Calculated properties

Task: estimate the SCAN result for TaMo5N6 (space group P3m1).
Answer: near-Fermi-level density of states (DOS, window half-width ≈ 0.4 eV) 0.679 states/eV per atom

Q: What does PBE give for Ga8TaTi4Sc (space group C2/m, No. 12)?
A: The near-Fermi-level density of states (DOS, window half-width ≈ 0.4 eV) is 0.680 states/eV per atom.

Task: estimate the r2SCAN result for ScBN2 (space group Amm2, No. 38).
Answer: near-Fermi-level density of states (DOS, window half-width ≈ 0.4 eV) 0.031 states/eV per atom

Experiment gives Ni0.5Pt0.5 (alloy, Fm-3m) an ordered moment of 0.28 μB (for Ni, magnetic diffuse neutron scattering).
Task: estimate the PBEsol result for L10 NiPt (space group P4/mmm) (spins alternating (110) planes).
Answer: near-Fermi-level density of states (DOS, window half-width ≈ 0.4 eV) 1.727 states/eV per atom, highest spin moment of any atom 0.000 μ_B and ΔE relative to the ferromagnetic (FM) start 13.99 meV per Ni atom

Q: What does PBE give for L10 iron palladium (non-spin-polarized)?
A: The near-Fermi-level density of states (DOS, window half-width ≈ 0.4 eV) is 2.198 states/eV per atom.

Q: What does PBEsol give for RuTaN2 (space group P-6, No. 174)?
A: The near-Fermi-level density of states (DOS, window half-width ≈ 0.4 eV) is 0.690 states/eV per atom.

Q: What does r2SCAN give for ordered NiSe0.5Te0.5 (space group P-4m2, No. 115)?
A: The near-Fermi-level density of states (DOS, window half-width ≈ 0.4 eV) is 0.912 states/eV per atom.

Task: estimate the LDA+SOC result for ordered W0.5Mo0.5N (space group P-6m2, No. 187) (+2.4% isotropic strain within the (0001) plane).
Answer: near-Fermi-level density of states (DOS, window half-width ≈ 0.4 eV) 0.461 states/eV per atom

As measured, unstrained PtMn3 (Pm-3m) has an ordered moment of 3 μB (for Mn, 77 K, neutron powder diffraction).
Task: estimate the LDA result for PtMn3 (space group P-4m2, No. 115) (-2.25% isotropic strain within the (001) plane).
Answer: near-Fermi-level density of states (DOS, window half-width ≈ 0.4 eV) 1.183 states/eV per atom and highest spin moment of any atom 1.996 μ_B

Task: estimate the LDA result for WZr2HfF12 (space group R-3m, No. 166) (+1.5% [1-100] uniaxial strain).
Answer: near-Fermi-level density of states (DOS, window half-width ≈ 0.4 eV) 0.511 states/eV per atom, elastic strain energy 0.455 meV per atom and tension-positive uniaxial stress 0.625 GPa

Task: estimate the LDA result for Co2SiO4 (space group Fd-3m) (+1.5% biaxial strain in the (001) plane) (remark: doubtful: the average over energy may be far from the value at the Fermi level itself, and can even change the other way).
Answer: near-Fermi-level density of states (DOS, window half-width ≈ 0.4 eV) 0.587 states/eV per atom

Task: estimate the PBE+SOC result for MoSTe (space group F-43m).
Answer: near-Fermi-level density of states (DOS, window half-width ≈ 0.4 eV) 0.670 states/eV per atom

Task: estimate the PBEsol result for Nb2GaCo3 (space group P63/mmc).
Answer: near-Fermi-level density of states (DOS, window half-width ≈ 0.4 eV) 1.293 states/eV per atom

Task: estimate the PBE result for TaZrHf2Se8 (space group P2/m, No. 10) (+1% [010] uniaxial strain) (remark: doubtful).
Answer: near-Fermi-level density of states (DOS, window half-width ≈ 0.4 eV) 0.268 states/eV per atom

Task: estimate the LDA result for Zr2CN (space group P4/mmm) (P4/mmm order with 22% unlike pairs).
Answer: near-Fermi-level density of states (DOS, window half-width ≈ 0.4 eV) 0.260 states/eV per atom

Task: estimate the PBE result for RuCo (space group R-3m).
Answer: near-Fermi-level density of states (DOS, window half-width ≈ 0.4 eV) 1.345 states/eV per atom and highest spin moment of any atom 1.565 μ_B

Task: estimate the TPSS result for Co7Hf4Ge6 (space group Im-3m, No. 229) ([110], [001] shear strain component = +4.5%).
Answer: near-Fermi-level density of states (DOS, window half-width ≈ 0.4 eV) 0.462 states/eV per atom, elastic strain energy 11.64 meV per atom and shear stress component 5.982 GPa

Q: What does LDA give for VTi2HfS8 (space group P2/m, No. 10)?
A: The near-Fermi-level density of states (DOS, window half-width ≈ 0.4 eV) is 0.366 states/eV per atom, the spin polarization near the Fermi level is 30.09 % and the highest spin moment of any atom is 0.589 μ_B.

Q: What does PW91 give for Ni3Pt (space group C2/m, No. 12) (non-spin-polarized) (remark: doubtful)?
A: The near-Fermi-level density of states (DOS, window half-width ≈ 0.4 eV) is 2.009 states/eV per atom.

Q: What does r2SCAN give for NiCo3RuSi10 (space group Cm, No. 8) (+2% [010] uniaxial strain)?
A: The near-Fermi-level density of states (DOS, window half-width ≈ 0.4 eV) is 0.333 states/eV per atom, the elastic strain energy is 2.790 meV per atom and the tension-positive uniaxial stress is 3.537 GPa.

Task: estimate the vdW-DF-C09 result for Ni2PtRu2Si10 (space group R3m, No. 160).
Answer: near-Fermi-level density of states (DOS, window half-width ≈ 0.4 eV) 0.321 states/eV per atom

Q: What does r²SCAN+rVV10 give for NiPdLa4O8 (space group C2/m, No. 12) (P = 1.5 GPa) (remark: not the ground state)?
A: The near-Fermi-level density of states (DOS, window half-width ≈ 0.4 eV) is 0.057 states/eV per atom, the spin polarization near the Fermi level is 15.66 % and the highest spin moment of any atom is 1.538 μ_B.

Task: estimate the revPBE result for YCo4B (space group P6/mmm) (no spin).
Answer: near-Fermi-level density of states (DOS, window half-width ≈ 0.4 eV) 1.484 states/eV per atom

Task: estimate the r2SCAN result for Hf7ZrC8 (space group C2/m).
Answer: near-Fermi-level density of states (DOS, window half-width ≈ 0.4 eV) 0.121 states/eV per atom